DFT results

formula & symmetry & functional & a-axis length [Å] & cell parameter along the b axis [Å] & unit cell dimension c [Å] & measured \\
\hline
Ba$_{2}$InSbSe$_{5}$ & Cmc2$_{1}$ & HSE06+D3 & 4.241 & 18.732 & 12.947 & a = 4.305, b = 18.968, c = 13.034 Å (153 K, X-ray diffraction, on the paper's own axes) \\
Ga$_{2}$SnGeS$_{6}$ & Fdd2 & LAK & 7.338 & 46.633 & 11.836 & a = 7.229, b = 45.366, c = 11.607 Å (298 K, diffraction, on the paper's own axes) \\